DFT results

Q: What does PET-OMat-S (machine-learned potential) give for GaNbC2 in P63mc (remark: without LO-TO splitting)?
A: The highest-frequency Γ mode without LO–TO splitting is 772 cm-1.

Q: What does PW91 give for ordered Sc0.25Al0.75N in No. 221 (at a pressure of 12 GPa) (remark: without LO-TO splitting)?
A: The highest-frequency Γ mode without LO–TO splitting is 743 cm-1.

Q: What does PBE give for AlN in F-43m (remark: without LO-TO splitting)?
A: The highest-frequency Γ mode without LO–TO splitting is 637 cm-1.
As measured, AlN (F-43m) has a highest zone-centre phonon of 646 cm⁻¹ (film, infrared spectroscopic ellipsometry).

Q: What does PET-OMat-S (machine-learned potential) give for WMoO6 in P4/mmm (remark: without LO-TO splitting)?
A: The highest-frequency Γ mode without LO–TO splitting is 910 cm-1.

Task: estimate the PET-MAD-S 1.6 (machine-learned potential) result for GaBP2 in No. 156 (+2% strain applied along the [0001] axis) (remark: without LO-TO splitting).
Answer: highest-frequency Γ mode without LO–TO splitting 687 cm-1

Q: What does vdW-DF-C09 give for Ta2ReRu in No. 225 (remark: without LO-TO splitting)?
A: The highest-frequency Γ mode without LO–TO splitting is 193 cm-1.

Q: What does PBEsol give for rock-salt TiN in No. 225 (biaxially strained by -1.5% in the (001) plane) (remark: without LO-TO splitting)?
A: The highest-frequency Γ mode without LO–TO splitting is 585 cm-1.

Q: What does PET-OMat-S+D3(BJ) (machine-learned potential) give for marcasite-type RuSb2 (biaxially strained by +1% in the (001) plane) (remark: without LO-TO splitting)?
A: The highest-frequency Γ mode without LO–TO splitting is 241 cm-1.

Q: What does optB88-vdW give for antifluorite Mg2Sn in Fm-3m (+1.5% shear strain between [001] and [110]) (remark: without LO-TO splitting)?
A: The highest-frequency Γ mode without LO–TO splitting is 225 cm-1.
As measured, unstrained Mg2Sn (antifluorite, Fm-3m) has a highest zone-centre phonon of 221 cm⁻¹ (ceramic, 300 K, Raman spectroscopy).

Task: estimate the PBE result for Pt2Cu3Al5 in No. 123 (remark: without LO-TO splitting).
Answer: highest-frequency Γ mode without LO–TO splitting 352 cm-1

Q: What does PBEsol give for ZrTeO4 in No. 65 (remark: without LO-TO splitting)?
A: The highest-frequency Γ mode without LO–TO splitting is 680 cm-1.

Q: What does PBE+U give for SrCaSn2O6 in Imm2 (remark: without LO-TO splitting)?
A: The highest-frequency Γ mode without LO–TO splitting is 673 cm-1.

Q: What does LDA give for ZrSnS4 in No. 10 (-2% strain applied along the [001] axis) (remark: without LO-TO splitting)?
A: The highest-frequency Γ mode without LO–TO splitting is 342 cm-1.

Task: estimate the EAM (force field) result for D022 TaAl3 in I4/mmm (remark: without LO-TO splitting).
Answer: highest-frequency Γ mode without LO–TO splitting 277 cm-1

Task: estimate the SevenNet-0 (machine-learned potential) result for Zr2Ti2VN5 in No. 166 (remark: without LO-TO splitting).
Answer: highest-frequency Γ mode without LO–TO splitting 535 cm-1

Task: estimate the PBEsol result for cubic Laves phase YIr2 (ε_biax = -1.5% in the (001) plane, all other strains zero) (remark: without LO-TO splitting).
Answer: highest-frequency Γ mode without LO–TO splitting 244 cm-1